Calculated properties

PBEsol+SOC run on UAsS [I4/mmm] (remark: doubtful) finished: net magnetic moment μ = 0.49 μ_B/atom; vs measured: UAsS (P4/nmm): saturation moment per atom 0.39 μB (4.2 K, spontaneous moment from easy-axis magnetisation)
LDA run on intermetallic Co3Pd [P63/mmc], ferromagnetic finished: net magnetic moment μ = 1.38 μ_B/atom
HSE06 run on intermetallic Co3Ni2 [P4/mmm] finished: net magnetic moment μ = 1.42 μ_B/atom; vs measured: Co0.6Ni0.4 (alloy, Fm-3m): saturation moment per atom 1.33 μB
r2SCAN+rVV10 run on intermetallic CoAuAgIn [I-4m2], at 6 GPa (remark: doubtful) finished: net magnetic moment μ = 0.00 μ_B/atom
MS-B86bl run on intermetallic Co3Ni2Cu2 [R3m], at 6 GPa finished: net magnetic moment μ = 0.93 μ_B/atom
LDA run on In2CuMnS4 (indium copper manganese sulfide) [Amm2] finished: net magnetic moment μ = 0.52 μ_B/atom
PBEsol run on Fe2Ni9As (iron nickel arsenide) [P4/mmm], at 7.5 GPa finished: net magnetic moment μ = 0.83 μ_B/atom
HSE06 run on UPt4B (uranium platinum boride) [P6/mmm], ε_biax = +1% in the (11-20) plane (remark: doubtful: the cells may be in different spin or electronic states, so their differences needn't come from the stated change) finished: net magnetic moment μ = 0.35 μ_B/atom
r²SCAN run on CaMn2Sb2 (calcium manganese antimonide) [P-3m1] (remark: not the ground state; doubtful: it relaxed to a cell whose proportions differ from the given one's by over 8%) finished: net magnetic moment μ = 1.97 μ_B/atom
PBEsol+SOC run on copper dichloride [P21/c] finished: net magnetic moment μ = 0.33 μ_B/atom
WC run on NiAgPd2Au2 [P3m1], on the lattice of NiAgPd2In2 finished: net magnetic moment μ = 0.08 μ_B/atom
r²SCAN run on intermetallic Gd2Ni2In [P4/mbm] finished: net magnetic moment μ = 2.89 μ_B/atom
HISS run on Sc3Ag3VSe8 [R-3m] finished: net magnetic moment μ = 0.12 μ_B/atom
r²SCAN run on manganese aluminium boride MAB phase [Cmmm] finished: net magnetic moment μ = 0.19 μ_B/atom
PBEsol run on intermetallic PdFe4 [C2/m] (remark: doubtful: it relaxed to a cell whose proportions differ from the given one's by over 8%) finished: net magnetic moment μ = 2.17 μ_B/atom
PBEsol run on caesium hexafluoroiridate(IV) [Fm-3m], ε_biax = +1% in the (111) plane finished: net magnetic moment μ = 0.11 μ_B/atom